| Formula | Symmetry | System | Functional | Remark | Result | experiment |
|---|---|---|---|---|---|---|
| alpha-Si3N4 | P31c | - | PBE+D3 | doubtful: it includes the strain energy of another functional's geometry | energy of formation -1.17 eV/atom | formation enthalpy = -828.7 kJ/mol (powder, 298.15 K, fluorine combustion calorimetry) |
| Al2AsSb | P-4m2, No. 115 | neutral antimony-on-arsenic antisite defect, 32 atoms per supercell, pure elements as reference | DFT (LDA) | - | defect formation energy 0.53 eV | - |
| AsLiSe2(110) slab | C2/m, No. 12 | 5.4 Å thin film | DFT-PBEsol | - | computed smallest direct gap 0.406 eV | bulk AsLiSe2 (Cc): band gap = 1.06 eV (powder) |
| Ge3N8Si3 | Cc, No. 9 | - | DFT-PBEsol | - | lattice constant a 8.028 Å; lattice constant b 13.77 Å; lattice constant c 5.796 Å; β of the conventional cell 90.48 ° | - |